r2SCAN gives NbV2O7 in Pa-3 a shear modulus of 36 GPa and a Young's modulus E of 95 GPa. isotropic Eliashberg theory in PBEsol gives La2ZnBi4 in P-4m2 a superconducting transition temperature from isotropic Eliashberg theory of 0.0 K. G0W0 from r2SCAN gives Pd4Ge in P-1 an inelastic lifetime τ of 2 eV electrons in the G0W0 approximation of 8.7 fs, a G₀W₀ IMFP for 2 eV electrons of 6.5 nm, a G₀W₀ IMFP for 5 eV electrons of 1.6 nm, a G0W0 quasiparticle lifetime of holes 2 eV below the Fermi level of 3.2 fs and a hole IMFP at 2 eV (G0W0) of 0.5 nm. Measurements on Ag2CrO4 (Pnma) find a bulk modulus of 52 GPa (powder, 295 K, X-ray diffraction in a diamond-anvil cell to 3.5 GPa). r2SCAN gives silver chromate (Ag2CrO4) in Pnma an incompressibility of 66 GPa. Boltzmann equation in the hybrid HSE06 predicts that Ag2MgGeTe4 in I-42m has a proportion of lattice thermal conductivity due to interband phonon tunnelling at 300 K (Boltzmann transport, HSE06) of 6.52 %, a κph anisotropy ratio (max/min, 300 K, HSE06-BTE) of 1.32, a smallest eigenvalue of κ_lat (HSE06, phonon BTE, T = 300 K) of 1.12 W m-1 K-1, a HSE06-BTE average phonon linewidth normalized by frequency at 300 K of 3.59 % and a directionally averaged HSE06 κL at 300 K of 1.4 W m-1 K-1. harmonic phonons (r2SCAN, with PBEsol+U's Born charges) gives Zn2VO4 in Imma a lowest optical phonon frequency ω_opt(Γ) in r2SCAN (< 0 if imaginary) of 86 cm-1, a largest vibrational wavenumber at the Brillouin-zone centre (r2SCAN, LO shift omitted) of 692 cm-1, a lowest phonon frequency at cell-doubling wave vectors from r2SCAN (negative values denote imaginary modes) of 72 cm-1, a r2SCAN most negative phonon frequency (0 if no imaginary modes) of 0 cm-1, a highest r2SCAN phonon frequency of 734 cm-1 and a phonon DOS centroid (r2SCAN) of 341 cm-1. r2SCAN predicts that a (100)-oriented La3Re2O10 surface in C2/m has a surface energy of 0.83 J/m2. r2SCAN predicts that ThBN in Cmcm has a maximum phonon frequency ω_max at the Gamma point (no NAC) of 914 cm-1 and a position of the strongest Raman peak between 700 and 1400 cm⁻¹ of 914 cm-1.